{"formula": "Be₂ScF₇", "sg": "C2, monoclinic", "xc": "r2SCAN", "mean atomic volume [Å³/atom]": 12.4}
{"formula": "Ag₂HgS₂", "sg": "P2₁/c, monoclinic", "xc": "r2SCAN", "mean atomic volume [Å³/atom]": 23.9, "measured": "volume 20.34 Å³/atom (diffraction)"}
{"formula": "NaPbBiCl₆", "sg": "P6̄, hexagonal", "xc": "r²SCAN+rVV10", "mean atomic volume [Å³/atom]": 23.6}
{"formula": "Ca₂VO₃I", "sg": "P2₁/m, monoclinic", "xc": "r2SCAN", "mean atomic volume [Å³/atom]": 17.2}
{"formula": "FeOBr", "sg": "Pca21", "xc": "r²SCAN+rVV10", "mean atomic volume [Å³/atom]": 21.5}
{"formula": "HgCoMn₂Se₄", "sg": "Pmn2₁, orthorhombic", "xc": "r2SCAN", "mean atomic volume [Å³/atom]": 25.0}
{"formula": "kesterite Ag₂ZnSnTe₄", "xc": "r²SCAN+rVV10", "mean atomic volume [Å³/atom]": 31.6}
{"formula": "AgZnI₃", "sg": "Cm, monoclinic", "xc": "r²SCAN+rVV10", "mean atomic volume [Å³/atom]": 34.6}
{"formula": "CsSbBr₆", "sg": "C2/c, monoclinic", "xc": "r2SCAN", "mean atomic volume [Å³/atom]": 35.9}
{"formula": "LaMnPt", "sg": "Pnma, orthorhombic", "xc": "PBEsol", "mean atomic volume [Å³/atom]": 20.9}
{"formula": "K4Cu4Fe3S8", "sg": "I222", "xc": "r2SCAN", "mean atomic volume [Å³/atom]": 20.3}
{"formula": "Al3BC3", "sg": "P63", "xc": "r2SCAN", "mean atomic volume [Å³/atom]": 10.5}
{"formula": "CaNi3Al2", "sg": "P6/mmm", "xc": "r2SCAN", "mean atomic volume [Å³/atom]": 14.9}
{"formula": "Tm₃Pd₃AlGe₂", "sg": "P6̄2m, hexagonal", "xc": "PBE", "mean atomic volume [Å³/atom]": 19.0}
{"formula": "ordered Ba₁.₅Ca₀.₅Bi", "sg": "P4/mmm, tetragonal", "xc": "r2SCAN", "mean atomic volume [Å³/atom]": 42.3}
{"formula": "Sr2CrTcO6", "sg": "I4/m", "xc": "r²SCAN+U", "mean atomic volume [Å³/atom]": 11.8}